When GdMg3 (Fm-3m, no. 225) is calculated with optB86b-vdW+U+SOC (remark: not the ground state), the magnetic moment is 1.84 μ_B/atom.

When ordered FePd6Zn0.5Hg0.5 (I4/mmm, no. 139) is calculated with r²SCAN, the magnetic moment is 0.61 μ_B/atom.

We ran PBEsol on BiCeOS2 (P4/nmm, no. 129) and found that its magnetic moment is 0.14 μ_B/atom.

We ran HISS on the (110) facet of O8SrV3 (C2/m, no. 12) (14.0-Å-thick slab) and found that its magnetic moment is 0.08 μ_B/atom.

When Mg2NiO2S2 (Cmmm, no. 65) is calculated with BEEF-vdW, the magnetic moment is 0.08 μ_B/atom.

We ran r²SCAN on Ba2BiIrO6 (P-1, no. 2) (remark: doubtful) and found that its magnetic moment is 0.20 μ_B/atom.

We ran HSE06 on the (11-20) facet of CrKS2 (P-3m1, no. 164) (5.4-Å-thick slab) and found that its magnetic moment is 0.58 μ_B/atom.

We ran BEEF-vdW on the (100) facet of MnNi3 (I4/mmm, no. 139) (3.5-Å-thick slab) (remark: not the ground state) and found that its magnetic moment is 1.49 μ_B/atom.

We ran HISS on the (100) facet of Co5Ir4 (I4/mmm, no. 139) (7.7-Å-thick slab) and found that its magnetic moment is 1.63 μ_B/atom.

When an ultrathin sheet of MnSe4Sn (P2/m, no. 10) (1 monolayer) is calculated with TASK, the magnetic moment is 0.50 μ_B/atom.

We ran PBEsol on a (100) film of ZrMnPt2 (about 8 Å thick, with Co for the outermost Mn) and found that its magnetic moment is 0.51 μ_B/atom.

When the (010) facet of CrPt5 (Cmmm, no. 65) (5.8-Å-thick slab) is calculated with PBEsol, the magnetic moment is 0.44 μ_B/atom.

We ran PBEsol on the (100) facet of LaNiO4Sr (I4mm, no. 107) (5.7-Å-thick slab) and found that its magnetic moment is 0.13 μ_B/atom.

We ran r2SCAN+rVV10 on the (11-20) surface of SrRuFeO6 (P312) (5.0 Å film) and found that its magnetic moment is 0.44 μ_B/atom.

When Al2MnNi (P4/mmm, no. 123) is calculated with rVV10, the magnetic moment is 0.52 μ_B/atom. When Ni0.5Mn0.5Al (alloy, Pm-3m) is measured, the saturation moment per atom is 0.385 μB (4 K, vibrating sample magnetometry).

When the (100) facet of CsGdTe4 (P4/nbm, no. 125) (10.2-Å-thick slab) is calculated with r²SCAN, the magnetic moment is 1.17 μ_B/atom.

We ran HSE06 on the (100) surface of Co2PtNi (I4/mmm) (3.6 Å film) (remark: doubtful: the cells may be in different spin or electronic states, so their differences needn't come from the stated change) and found that its magnetic moment is 1.40 μ_B/atom.

We ran PBEsol on the (100) facet of Mn2O8WZr (Cmmm, no. 65) (9.7-Å-thick slab) (remark: not the ground state) and found that its magnetic moment is 0.67 μ_B/atom.

We ran PBEsol on L21 Cu2ErIn and found that its magnetic moment is 0.67 μ_B/atom.

When the (11-20) facet of BaMnO6W (P312, no. 149) (5.1-Å-thick slab) is calculated with PBEsol, the magnetic moment is 0.33 μ_B/atom.

When AlC2Mn4Sn (P-6m2, no. 187) is calculated with HISS (remark: not the ground state), the magnetic moment is 1.46 μ_B/atom.

When a (110) film of Co2Pt (about 7 Å thick ({100} on the underlying cubic axes), with Fe for the outermost Co) is calculated with AM05, the magnetic moment is 1.63 μ_B/atom.

We ran v2-sregTM on the (101) facet of Al3FeMn2 (P4/mmm, no. 123) (10.8-Å-thick slab) and found that its magnetic moment is 0.95 μ_B/atom.

We ran r²SCAN on the (110) facet of NiO4Ta (I4_1md, no. 109) (4.6-Å-thick slab) and found that its magnetic moment is 0.17 μ_B/atom.